At the r2SCAN+rVV10 level, WS2 [P-6m2] shows an atomic volume of 19.8 Å^3/atom. Measurements on WS2 (R3m) find a volume of 17.74 Å³/atom (diffraction).

According to r2SCAN+rVV10, Cr2RuSb6 [P2_1/c, monoclinic] has a volumetric mass density of 7.75 g cm⁻³, a formation energy ΔEcp relative to the most competing phases of 18 meV/atom and a crystal binding energy relative to isolated atoms of 3.59 eV per atom.

According to DFT (r2SCAN), AgCu2AsS4 [I-4] has an E_form of -0.21 eV per atom.

At the DFT (r2SCAN) level, Re3FeRu2B6 [P-6m2, hexagonal] shows a highest magnetic moment on any atom of 3.06 Bohr magnetons, a μ_0M_s of 0.00 T, a magnitude of the spin polarization at the Fermi level of 0.00 % and a magnetic energy difference ΔE = E_other − EFM (lowest-energy other order) of -121 meV per magnetic atom.

According to r2SCAN+rVV10, Ga2AlSbTe6 [P2_1/c, monoclinic] has an E_form of -0.35 eV per atom.

According to hybrid DFT (HSE06), CdCoS2 [R3m] has an atomic volume of 22.4 Å^3/atom.

According to DFT (r2SCAN), AgNbF6 [Fm-3m] has a magnetic moment of 0.00 μ_B/atom.

At the DFT (r2SCAN) level, TaW2Ge [Ama2, orthorhombic] shows an E_form of -0.03 eV per atom.

According to G0W0@r2SCAN, before the exciton, Ba2GeS4 [Pnma, orthorhombic] has a calculated fundamental gap from G0W0 without electron–hole interaction of 4.06 eV.

According to DFT (r2SCAN), ordered AlSb0.5As0.5 [I-42d, tetragonal] has an E_form of -0.43 eV per atom.

According to DFT (r2SCAN), AlOsO4 [C2/m, monoclinic] has a highest magnetic moment on any atom of 0.84 Bohr magnetons, a μ_0M_s of 0.00 T and a magnetic energy difference ΔE = E_other − EFM (lowest-energy other order) of -98.6 meV per magnetic atom.

According to DFT (r2SCAN), ordered MgMnGe0.5Si0.5 [P4mm, tetragonal] has a volumetric mass density of 4.19 g cm⁻³, a formation energy ΔEcp relative to the most competing phases of 74 meV/atom, a crystal binding energy relative to isolated atoms of 3.35 eV per atom and a N(EF) of 0.33 per eV per atom.

According to DFT (r2SCAN), CmFe2 [Fd-3m, cubic] has an atomic volume of 16.7 Å^3/atom.

At the r2SCAN+rVV10 level, ordered Mg3Sb1.5As0.5(11-20) surface [P3m1, trigonal] shows a surface formation energy of 0.74 J m-2.

At the r2SCAN+rVV10 level, CuInSn2SiN4 [R3m, rhombohedral] shows a calculated band gap of 0.00 eV.

According to DFT (r2SCAN), CsAl2I7 [Pnma, orthorhombic] has an atomic volume of 46.1 Å^3/atom.

According to hybrid DFT (HSE06), Mg4ScPS4 [I4/m, tetragonal] has a calculated band gap of 2.41 eV.

At the DFT (r2SCAN) level, SrAgNbO4 [Imma, orthorhombic] shows an atomic volume of 15.2 Å^3/atom.

At the DFT (r2SCAN) level, BaV2Sb2 [C2/m, monoclinic] shows a magnetic moment of 0.00 μ_B/atom.

At the r2SCAN+rVV10 level, RbNaLiMn3P3 [P4mm, tetragonal] shows a calculated band gap of 0.77 eV.

According to r2SCAN+U, FeOsO4 [I4_1md, tetragonal] has an atomic volume of 10.7 Å^3/atom.

According to DFT (r2SCAN), MgIn2SiN4 [Pna21] has a calculated band gap of 1.76 eV.

According to DFT (r2SCAN), the (021) surface of Mn11CoGe4 [Pmm2] has a surface formation energy of 1.35 J m-2.

At the hybrid DFT (HSE06) level, BaGe2Te3 [R-3c, rhombohedral] shows a calculated direct band gap of 1.78 eV and a calculated energy gap including spin-orbit interaction of 1.28 eV.